DFT results

crystal & functional & V/N [Å3/atom] & experiment \\
\hline
half-Heusler YPtSb & DFT-r2SCAN & 23.8 & volume = 23.05 Å³/atom (diffraction) \\